crystal & space group & case & method & remark & magnetic moment [μB/atom] & experiment \\
\hline
rhombohedral BaOsF$_{6}$ & R$\bar{3}$ & - & HISS & - & 0.25 & - \\
hexagonal WMoCo$_{6}$ & P$\bar{6}$m2 & - & LAK & doubtful & 0.53 & - \\
tetragonal FePt$_{4}$Zn & P4/mmm & - & AM05 & - & 0.60 & - \\
NpCuPO & P4/nmm & - & OFR2 & - & 0.76 & - \\
trigonal Mn$_{3}$Si$_{2}$Te$_{6}$ (manganese silicon telluride) & P$\bar{3}$1c & pressurized to 1.5 GPa & GGA-PBEsol & not the ground state & 1.08 & - \\
tetragonal EuAg$_{2}$Si$_{2}$ & I4/mmm & - & r²SCAN & - & 1.36 & - \\
hexagonal VAlO$_{3}$ & P6$_{3}$/mmc & - & HSE & - & 0.40 & - \\
hexagonal CoNiPt$_{2}$ & P$\bar{6}$m2 & - & r²SCAN+rVV10 & - & 0.88 & - \\
orthorhombic CoMnO$_{2}$F$_{2}$ & Cmmm & - & r²SCAN & not the ground state & 1.08 & - \\
orthorhombic FePd (iron palladium) & Pmma & - & WC & - & 1.63 & Fe0.5Pd0.5 (alloy, Fm-3m): saturation moment per atom 1.586 μB \\
orthorhombic PdFeOTe & Pmmn & AFM ↑↑↓↓ & PBEsol+SOC & - & 0.00 & - \\
MnIr2Zn & Fm-3m & - & AM05 & not the ground state & 0.78 & - \\
cubic FeNiSn & F$\bar{4}$3m & - & GGA-PBEsol & - & 1.11 & - \\
orthorhombic TaMnIrNi & Pmmm & lattice fixed to that of VMnIrNi & HSE & - & 0.68 & - \\
monoclinic Pd$_{2}$CrTe$_{4}$ & C2/m & 90° spin spiral & GGA-PBEsol & doubtful & 0.00 & - \\
Ba2MnSe4 & Fmmm & -2% uniaxial strain along [100] & GGA-PBEsol & not the ground state & 0.00 & - \\
YCrCo6 & P4/mmm & - & GGA-PBEsol & doubtful & 0.55 & - \\
LaVO3 & Imma & - & TM & - & 0.00 & - \\
TiVO4 & C2/m & - & HSE & - & 0.17 & - \\
trigonal ZrV$_{4}$Se$_{10}$ & P$\bar{3}$m1 & - & rVV10 & - & 0.28 & - \\
beta-oxygen & - & - & mBJ & - & 1.00 & - \\
tetragonal Ni$_{2}$AuZn & P4/mmm & pressurized to 7.5 GPa & MVS & - & 0.16 & - \\
B2 neptunium monoarsenide & - & - & r²SCAN & - & 1.99 & - \\
Pr2Zr2O5S2 & I4/mmm & +3% biaxial strain in the (001) plane & GGA-PBEsol & - & 0.36 & - \\
trigonal TiMnCrO$_{6}$ & P312 & - & HSE & not the ground state & 0.56 & - \\
trigonal BaRhSO$_{6}$ & P312 & +2.25% shear, axes [0001] and [11$\bar{2}$0] & N12 & - & 0.11 & - \\
rhombohedral CrWO$_{3}$ & R$\bar{3}$c & - & v2-sregTM & - & 0.86 & - \\
tetragonal FePb$_{4}$ & P4/mcc & - & WC & - & 0.44 & - \\
cubic TiCo$_{5}$ & F$\bar{4}$3m & +2.25% (001) biaxial strain & r²SCAN & doubtful & 1.27 & - \\
trigonal Fe$_{3}$Co$_{4}$Pd$_{3}$ & P3m1 & - & HSEsol & - & 1.82 & - \\
tetragonal UNi$_{2}$Ge$_{2}$ & I4/mmm & +3% (100) biaxial strain & LDA & - & 0.00 & - \\
tetragonal Ti$_{2}$Cu$_{3}$ & I4/mmm & - & WC & - & 0.14 & - \\